Simulation summary

Ba5MoCr4O15 (space group Amm2); PBE+U; volume: 13.1 Å³ per atom
Mg5ZnS6 (space group C2/m, no. 12), +1% uniaxial deformation along [100]; SevenNet-0 (machine-learned potential); volume: 17.7 Å³ per atom
2H-ZnS, initial structure: wurtzite; Stillinger-Weber (force field); volume: 19.7 Å³ per atom [measured: volume 19.81 Å³/atom (diffraction)]
RbPbI2Br (space group P4/mmm, no. 123), 1 GPa; PBE+D3; volume: 45.3 Å³ per atom
Hg3ZnTe4 (space group P-4m2, no. 115), (001) in-plane biaxial strain of +2.4%; Stillinger-Weber (force field); volume: 32.9 Å³ per atom
YAl2BN4 (space group Cm, no. 8), 6 GPa; PBEsol; volume: 9.4 Å³ per atom
TeSnO4 (space group Cmmm, no. 65); PBEsol; volume: 13.3 Å³ per atom
Sn2Si3Ge5 (space group I-4m2, no. 119), (100) in-plane biaxial strain of +1.5%; MACE-MPA-0 (machine-learned potential); volume: 24.8 Å³ per atom
Ni2AuSn (space group Cmcm); PET-MAD-S 1.6 (machine-learned potential); volume: 14.5 Å³ per atom
pyrite PtP2; MACE-MPA-0 (machine-learned potential); volume: 15.9 Å³ per atom [measured: volume 15.40 Å³/atom (diffraction)]
Re3MoTe8 (space group P-6m2, no. 187); rev-vdW-DF2; volume: 25.7 Å³ per atom
Ba3Zr2TiO9 (space group P4/mmm, no. 123), +0.5% uniaxial deformation along [110]; PBEsol; volume: 14.0 Å³ per atom